[BEEF-vdW] MgHf5N6 (C2/m, #12): density of electronic states g(E) within roughly 0.4 eV on either side of the Fermi level = 0.229 states/eV per atom
[PBEsol] SrY2S3 (P-3m1, #164): density of electronic states g(E) within roughly 0.4 eV on either side of the Fermi level = 0.313 states/eV per atom
[HSEsol] CsI2Br (Pnma, #62), (001)-oriented surface, 4.8 Å thick film: electron affinity χ = 3.6 eV
[MACE-MPA-0 (machine-learned potential)] Sr2AlSbO6 (Fm-3m), neutral Sr vacancy, 40-atom cell, from the pure elements: E_form = 8.0 eV
[r2SCAN+SOC] Sc3Pt2Au (P4/mmm, #123), point defect Au_Sc^0 (8-fold site), 24-site supercell, all Δμ = 0 relative to the elemental phases: E_form = 1.5 eV
[PBEsol] NaSbSe2 (C2/m, #12): volume = 25 Å3/atom
[MACE-MPA-0 (machine-learned potential)] Ca2Cu4AlGe3 (C222, #21), point defect Co_Cu (site 2 of 3), on 1 of 12 sublattice sites: ΔE_sub = -0.1 eV
[HSE06] KNa2P (Pmmn, #59), (010)-oriented surface, 16.0 Å thick film: ionization potential (IP) = 2.9 eV
[r2SCAN] Ba2UCuO6 (I4/m), H substituting for O (4-fold site), 1 in 18: total magnetic moment per cell = 2 Bohr magnetons, highest spin moment of any atom = 0.584 Bohr magnetons
[r2SCAN] K2MgC2O6 (R-3m, #166), point defect Na_Mg, on 1 of 4 sublattice sites: ΔE_sub = 3.6 eV
[LDA] MnTe (F-43m): density of electronic states g(E) within roughly 0.4 eV on either side of the Fermi level = 0.944 states/eV per atom, spin polarization near the Fermi level = -71.78 %, highest spin moment of any atom = 4.245 Bohr magnetons [measured: MnTe (P63/mmc): ordered moment = 4.35 μB (single crystal, for Mn, single-crystal neutron diffraction at 90 K)]
[PBEsol] Hf5RuRh4 (P4/mmm, #123) (remark: without LO-TO splitting): highest optical phonon frequency at Γ = 185 cm^-1
[PBEsol+D3] Mg3Zn4Se7 (R3m) (remark: doubtful: it includes the strain energy of another functional's geometry): formation energy per atom = -0.8 eV per atom
[HISS] TiS (P63/mmc), Cu substituting for Ti, 1 in 18: density of electronic states g(E) within roughly 0.4 eV on either side of the Fermi level = 0.460 states/eV per atom
[MACE-MPA-0 (machine-learned potential)] V12IrRh3 (Fm-3, #202): polycrystalline transverse sound velocity = 3.148 km s⁻¹, Debye temperature derived from elastic moduli = 441.6 K
[rev-vdW-DF2] Al2S2Se (C2/m, #12) (remark: doubtful): electron band mass = 0.57 m_e
[r2SCAN] Co2CuAl4 (I4/mmm, #139), (101)-oriented surface, 11.0 Å thick film: mean nearest-neighbor separation = 2.495 Å, slab thickness d between the centres of the outermost atoms = 10.16 Å, min. internuclear distance = 2.288 Å
[PBEsol] Ni3Sn (P63/mmc, #194): density of electronic states g(E) within roughly 0.4 eV on either side of the Fermi level = 0.825 states/eV per atom
[r2SCAN] Ba2Cd (I4/mmm, #139), (110)-oriented surface, 11.9 Å thick film: surface energy per unit area = 0.4 J/m2
[HSE06] SrCa5O6 (C2/m, #12), (010)-oriented surface, 10.3 Å thick film: mean nearest-neighbor separation = 2.284 Å, slab thickness d between the centres of the outermost atoms = 8.386 Å, min. internuclear distance = 2.247 Å
[AM05] Mg12PtIn3 (P4/mmm, #123), point defect Pt_i^0, 32-atom simulation cell: density of electronic states g(E) within roughly 0.4 eV on either side of the Fermi level = 0.403 states/eV per atom
[HSE06+BSE] CsKO8Cl2 (R-3m): binding energy E_b of the lowest-energy direct exciton = 2.556 eV, n(589 nm) with excitonic effects = 1.563
[PBEsol] CmSe2 (P4/nmm, #129), point defect Br_Se (8-fold site), on 1 of 16 sublattice sites: ΔE_sub = -0.1 eV
[HISS+SOC] WN2 (P6422, #181): calculated band gap = 2.0 eV